Simulation summary

crystal	symmetry	system	method	remark	result	expt.
Al2B2P3Sb	R3m	-	B1WC	-	theoretical widest gap near the Fermi level 1.326 eV; theoretical gap between filled and empty levels 1.326 eV	-
CaPbS4Sr2	P2/m, No. 10	neutral antisite calcium on the strontium sublattice (CaSr) (site 1 of 2), simulation box of 32 atoms	SCAN0	-	theoretical widest gap near the Fermi level 4.077 eV; theoretical gap between filled and empty levels 4.077 eV	-
O4PbU	Pbcm, No. 57	substitutional lithium on the lead site (LiPb), substitution level 1/4	HSE06 hybrid DFT	-	theoretical widest gap near the Fermi level 2.883 eV; theoretical gap between filled and empty levels 0.000 eV	-
AlRbS2	Ama2, No. 40	-	WC	-	theoretical widest gap near the Fermi level 3.247 eV; theoretical gap between filled and empty levels 3.247 eV	-
HgZnS2	R3m	-	r²SCANh	-	theoretical widest gap near the Fermi level 1.355 eV; theoretical gap between filled and empty levels 1.355 eV	-
C2Co3O10Se2	C2/m, No. 12	neutral antisite cobalt on the selenium sublattice (CoSe), simulation box of 34 atoms	HSE12	-	theoretical widest gap near the Fermi level 1.425 eV; theoretical gap between filled and empty levels 0.308 eV; net spin moment of the cell 21 μB; largest spin moment on one atom 2.834 μB	-
Mg3O8Zn5	R3m, No. 160	substitutional calcium on the magnesium site (CaMg) (site 3 of 3), substitution level 1/9	TPSSh	-	theoretical widest gap near the Fermi level 2.100 eV; theoretical gap between filled and empty levels 2.100 eV	-
LuSi2NbO8	I-4	neutral Lu vacancy, 60-atom cell	HSE12	-	theoretical widest gap near the Fermi level 2.679 eV; theoretical gap between filled and empty levels 0.311 eV; net spin moment of the cell 3 μB; largest spin moment on one atom 0.391 μB	-
Pb4Sn2Se5Te	P3m1	-	DFT-LDA	-	theoretical widest gap near the Fermi level 0.270 eV; theoretical gap between filled and empty levels 0.270 eV	-
Zn4S3Te	Amm2	neutral Te-on-S antisite (site 2 of 2), 32-atom cell	PBE0-1/3	-	theoretical widest gap near the Fermi level 3.014 eV; theoretical gap between filled and empty levels 3.014 eV	-
wurtzite InAs	P63mc	Al substituting for In, 1 in 18	B3LYP	-	theoretical widest gap near the Fermi level 0.858 eV; theoretical gap between filled and empty levels 0.858 eV	InAs (wurtzite, P63mc): band gap = 0.44 eV (nanostructure, 300 K, polarized photocurrent spectroscopy)
CsKNa2Te2	C2/m, No. 12	-	DD-r²SCANH	-	theoretical widest gap near the Fermi level 3.663 eV; theoretical gap between filled and empty levels 3.663 eV	-
FeSi2	Cmce	V substituting for Fe (site 2 of 2), 1 in 16	r²SCANh	-	theoretical widest gap near the Fermi level 0.607 eV; theoretical gap between filled and empty levels 0.515 eV; net spin moment of the cell 1 μB; largest spin moment on one atom 0.474 μB	undoped FeSi2 (β, Cmce): band gap = 0.85 eV (direct, approximate)
SiO2	P6322	Li substituting for Si, 1 in 12	HSE06 hybrid DFT	-	theoretical widest gap near the Fermi level 4.447 eV; theoretical gap between filled and empty levels 1.077 eV; net spin moment of the cell 3 μB; largest spin moment on one atom 0.722 μB	undoped SiO2 (amorphous, fused silica): band gap = 9.0 eV (298 K)
theta-Al2O3	C2/m	P substituting for Al (6-fold site), 1 in 12	DD-RSH-CAM	-	theoretical widest gap near the Fermi level 6.013 eV; theoretical gap between filled and empty levels 6.013 eV	undoped Al2O3 (θ, C2/m): band gap = 7.4 eV
MnGa2O4	I-4	Al substituting for Ga (site 2 of 2), 1 in 10	HISS	-	theoretical widest gap near the Fermi level 3.799 eV; theoretical gap between filled and empty levels 3.799 eV; net spin moment of the cell 25 μB; largest spin moment on one atom 4.335 μB	-
Li2MnBr5	Cm	Sn substituting for Mn, 1 in 4	RS-DDH	doubtful: the moment doesn't fit the electron count, so bands are partly filled on this k-mesh	theoretical widest gap near the Fermi level 1.510 eV; theoretical gap between filled and empty levels 0.000 eV; net spin moment of the cell 4 μB; largest spin moment on one atom 4.344 μB	-
Br2LuS2Sc	-	neutral lutetium vacancy defect (VLu) in a sheet, simulation box of 36 atoms	DFT (PBEsol)	doubtful: the moment doesn't fit the electron count, so bands are partly filled on this k-mesh	theoretical widest gap near the Fermi level 1.829 eV; theoretical gap between filled and empty levels 0.000 eV	-
Ga5In3N8	Cm, No. 8	-	HSE06 hybrid DFT	-	theoretical widest gap near the Fermi level 1.951 eV; theoretical gap between filled and empty levels 1.951 eV	-
AlGaMgO4	C2/m, No. 12	neutral aluminum vacancy defect (VAl), simulation box of 42 atoms	r²SCANh	-	theoretical widest gap near the Fermi level 3.689 eV; theoretical gap between filled and empty levels 0.513 eV; net spin moment of the cell 3 μB; largest spin moment on one atom 0.738 μB	-
Cl5Cs2NbSe	I4mm, No. 107	substitutional tellurium on the selenium site (TeSe), substitution level 1/4	DD-RSH-CAM	-	theoretical widest gap near the Fermi level 3.634 eV; theoretical gap between filled and empty levels 3.634 eV	-
B2BiFO4	P32, No. 145	-	HSE06 hybrid DFT	-	theoretical widest gap near the Fermi level 6.023 eV; theoretical gap between filled and empty levels 6.023 eV	band gap = 4.43 eV (powder, 295 K, UV-Vis diffuse reflectance)
RaHfO3	Pm-3m	neutral O interstitial, 35-atom cell	DFT (PBEsol)	-	theoretical widest gap near the Fermi level 1.867 eV; theoretical gap between filled and empty levels 0.975 eV	-
Ga7InP8	I-4m2, No. 119	substitutional arsenic on the phosphorus site (AsP) (next to 4 Ga), substitution level 1/16	evGW0@r²SCAN	-	theoretical widest gap near the Fermi level 1.885 eV; theoretical gap between filled and empty levels 1.885 eV	-